* Pt5GeP [P4/mmm, No. 123]: MACE-MPA-0 (machine-learned potential) incompressibility 205 GPa
* CrCu3 [I4/mmm, No. 139], cell parameters taken from CrAu3: DFT-PBEsol net magnetic moment μ 0.00 μB per atom
* FeAuBi4 [P2/m, No. 10]: SevenNet-l3i5 (machine-learned potential) (remark: without LO-TO splitting) highest phonon wavenumber at q = 0 (without LO–TO splitting) 199 1/cm
* TaIrCu4 [F-43m]: DFT-PBEsol formation energy -0.15 eV atom⁻¹
* Cr4CoNiB4 [Pmmm, No. 47], +1% isotropic strain within the (100) plane: MACE-MPA-0 (machine-learned potential) strain energy per atom 2.500 meV atom⁻¹, mean in-plane stress (negative in compression) 4.495 GPa
* Ag2O3 [Fdd2, No. 43]: DFT-HSE06 theoretical electronic band gap 1.91 eV
* LuZnGe [P6_3/mmc, No. 194]: DFT-HSE06 (remark: doubtful: it relaxed to a cell whose proportions differ from the given one's by over 8%) incompressibility 83 GPa
* Mn7Ni3 [C2/m]: DFT-PBEsol (remark: not the ground state; doubtful) softest optical mode frequency at q = 0 (negative if unstable) 144.3 1/cm
* CaTiF6 [Fm-3m]: OFR2 formation energy -3.62 eV atom⁻¹
* Ag2CdZn3Ga2S8 [P1, No. 1], under 8 GPa: DFT-r2SCAN V/N 19.3 Å³ per atom
* BaHg2 [Imma]: DFT-HSE06 incompressibility 22 GPa
* C5H4O3 [P2_1/c, No. 14]: optB88-vdW theoretical electronic band gap 3.52 eV
* Rb2KCu3As2 [R-3m]: DFT-PBEsol (remark: without LO-TO splitting) highest phonon wavenumber at q = 0 (without LO–TO splitting) 291 1/cm
* TaSi2C3 [P3m1, No. 156], under 6 GPa: DFT-PBEsol V/N 11.2 Å³ per atom
* Ag2NiAu [P4/mmm, No. 123], under 4.5 GPa: TPSS (remark: doubtful: the average over energy may be far from the value at the Fermi level itself, and can even change the other way) D(E) averaged from about 0.2 eV below to about 0.2 eV above E_F 0.605 states/eV per atom
* LaGe [P6_3/mmc, No. 194], atoms initially in the NiAs-type arrangement: DFT-r2SCAN theoretical electronic band gap 0.00 eV [experiment: LaGe (Pnma): band gap 0 eV (a metal, no gap)]
* Ni3AuSn2 [P6_3/mmc, No. 194]: DFT-r2SCAN V/N 16.5 Å³ per atom
* Sn2Te2Se [Cmc2_1, No. 36]: PET-MAD-S 1.6 (machine-learned potential) V/N 30.7 Å³ per atom
* BeCd3S4 [I-42m, No. 121], ε = +2% along [110], all other strain components zero: DFT-HSE06 effective mass of electrons 0.21 m₀
* La2MnZnAs2S2 [P-4m2]: HSEsol theoretical electronic band gap 0.73 eV
* rutile WO2 [P42/mnm]: rev-vdW-DF2 formation energy -2.05 eV atom⁻¹ [experiment: WO2 (P21/c): formation enthalpy -570 kJ/mol, or -1.97 eV/atom (298 K)]
* Ga2Al2NP3 [P3m1], -1.5% uniaxial strain along [0001]: mTASK theoretical direct gap E_g,dir 1.674 eV
* CaNbVO6 [Cm, No. 8], sheared by +3% between the [010] and [100] axes: WC (remark: doubtful) harmonic average of the effective mass of holes over crystal directions 3.468 m₀
* MgSiO3 post-perovskite [Cmcm], -3% biaxial strain in the (001) plane: DFT-HSE06 longest Si–neighbour distance in the first coordination sphere 1.802 Å, perpendicular strain ε_⊥ along the (001) normal 1.280 %